First-principles data

Within r²SCAN, platinum dialuminide (space group Fm-3m) (fluorite-type structure, under a constant hydrostatic pressure of 4 GPa) is found to have an a of 5.847 Å. As measured, PtAl2 (anti-CaF2 type, Fm-3m) at ambient pressure has a = 5.912 Å (powder XRD with LaB6 standard).